At the revTPSS level, NaSi3BO8 [P-1] shows a calculated band gap of 5.39 eV.
According to revPBE, ReO3-type scandium(III) fluoride (remark: of the electrons alone, at long wavelengths) has a refractive index of 1.49 and a birefringence of 0.000. In experiments on it, the refractive index is 1.4 (single crystal, refractometry at 589 nm).
At the RPBE level, wurtz-stannite AgCd₂GaS₄ shows a calculated band gap of 1.10 eV. Measurements on it find an optical gap of 2.15 eV (orthorhombic, 300 K).
At the r2SCAN+D3 level, La₄InSbS₉ [P4₁2₁2] shows a volume of 24.9 Å³ per atom. Experiment gives it a volume of 24.90 Å³/atom (293 K, diffraction).
At the AM05 level, niobium tin carbide MAX phase shows a volume of 15.5 Å³ per atom.
At the vdW-DF2 level, L10 platinum manganese (remark: in its own antiferromagnetic order) shows a net magnetic moment of 0.00 μB per atom.
According to HSE06+D3, CsCu2I3 [Cmcm] has a calculated least direct gap of 3.33 eV.
At the B3LYP level, beta-pyrochlore KOs₂O₆ (remark: in its own antiferromagnetic order) shows a net magnetic moment of 0.00 μB per atom.
According to PBE0, barium indium oxide (BaIn₂O₄) [P2₁/c] (based on the r2SCAN crystal structure) has a calculated least direct gap of 3.40 eV. When BaIn2O4 (P21/c) is measured, the band gap is 2.8 eV (monoclinic, powder, diffuse reflectance).
According to HSE06+D3, iron aluminum silicide (Fe₃Al₂Si₄) [Cmcm] has a calculated band gap of 0.00 eV.
At the optB86b-vdW level, rock-salt lanthanum monoantimonide shows a calculated band gap of 0.00 eV. When LaSb (Fm-3m) is measured, the band gap is 0 eV (NaCl type, a metal, no gap).
At the PBE level, cubic SrF2 [Fm-3m] (remark: of the electrons alone, at long wavelengths) shows a refractive index of 1.49 and a birefringence of 0.000. In the lab, it shows a refractive index of 1.438 (at 538 nm).
According to OFR2, B2 NiGa has a formation energy of -0.35 eV per atom. Measurements on it find a formation enthalpy of -89.7 kJ/mol (give or take 0.02, by high-temperature direct synthesis calorimetry).
According to AM05, barium tin sulfide (BaSnS₂) [P2₁/c] has a lattice constant a of 6.077 Å, a lattice constant b of 12.242 Å, a lattice constant c of 6.250 Å and a cell angle β of 95.93 degrees. In experiments on BaSnS2 (P21/c), a = 6.092, b = 12.162, c = 6.246 Å (monoclinic, P21/c setting, powder XRD, on the paper's own axes).
According to r2SCAN+rVV10, Bi12TiO20 [I23] has a formation energy of -1.55 eV per atom.
At the PBE level, K3SmAs2S8 [C2/c] shows a lattice constant a of 10.560 Å, a lattice constant b of 19.473 Å, a lattice constant c of 9.114 Å and a cell angle β of 117.93 degrees.
At the BLYP level, barium magnesium tetrafluoride [Cmc2₁] shows a volume of 15.6 Å³ per atom. In the lab, it shows a volume of 14.50 Å³/atom (200 K, diffraction).
According to vdW-DF2, terbium tetraboride [P4/mbm] has an elastic constant C33 of 399 GPa, an elastic constant C44 of 104 GPa and an elastic constant C66 of 129 GPa.
According to PBE0, trirutile cobalt(II) antimonate has a volume of 11.2 Å³ per atom. In experiments on it, the volume is 11.14 Å³/atom (diffraction).
According to LAK, erbium(III) phosphate [I4₁/amd] (remark: without LO-TO splitting) has a highest zone-center phonon frequency of 1060 cm⁻¹. Measurements on it find a highest zone-centre phonon of 1060 cm⁻¹ (single crystal, 295 K, polarised Raman scattering).
According to revPBE+D3, Ba8Sn4S15 [Pca21] has a formation energy of -1.58 eV per atom.
According to PBE+D3, Pb₂NbO₂(SeO₃)₂Cl [P2₁] (remark: D3 may have made this false) has a volume of 16.8 Å³ per atom. In the lab, it shows a volume of 16.40 Å³/atom (293 K, diffraction).
At the PBE+D3 level, Sr₃Cu₂Sc₂O₅S₂ [I4/mmm] shows a lattice constant a of 4.061 Å and a lattice constant c of 25.617 Å. Experimentally, it has a = 4.076, c = 25.985 Å (diffraction).
At the revPBE+D3 level, wolframite-type nickel tungsten oxide (remark: D3 may have made this false) shows a static dielectric constant of 19.4. Experiment gives NiWO4 (P2/c) a static permittivity of 17.4 (298 K, eps11, at 5-500 kHz).
At the G0W0@r2SCAN level, orthorhombic dibarium silicate (based on the r2SCAN crystal structure) shows a calculated least direct gap of 7.44 eV.
According to revPBE, Ruddlesden-Popper Sr2TiO4 [I4/mmm] has a formation energy of -2.88 eV per atom. Experimentally, it has a formation enthalpy of -2287.4 kJ/mol (298 K).
According to RPBE, ferroelectric sodium nitrite (remark: without LO-TO splitting) has a highest zone-center phonon frequency of 1295 cm⁻¹. As measured, it has a highest zone-centre phonon of 1320 cm⁻¹ (ferroelectric, 298 K, A1 internal mode nu1, only TO modes listed).
According to HSEsol, B1 strontium monosulfide (remark: without LO-TO splitting) has a highest zone-center phonon frequency of 189 cm⁻¹. Experiment gives SrS (Fm-3m) a zone-centre TO phonon of 185 cm⁻¹.
According to HSE06+D3, layered lithium cobalt dioxide [R-3m] (remark: without LO-TO splitting) has a highest zone-center phonon frequency of 646 cm⁻¹. When it is measured, the highest zone-centre phonon is 595 cm⁻¹ (rhombohedral layered, Raman spectroscopy).
According to r2SCANh, chalcopyrite AgGaS2 [I-42d] (on the r2SCAN structure) has a calculated least direct gap of 2.22 eV. Experimentally, it has a band gap of 2.7 eV (chalcopyrite, 298 K).
According to PBE, kalininite (zinc thiochromite) has a lattice constant a of 10.011 Å. When it is measured, a = 9.94 Å (H1_1 (spinel type), diffraction).
At the RPBE level, Lu5Sn3 [P63/mcm] shows a volume of 27.4 Å³ per atom.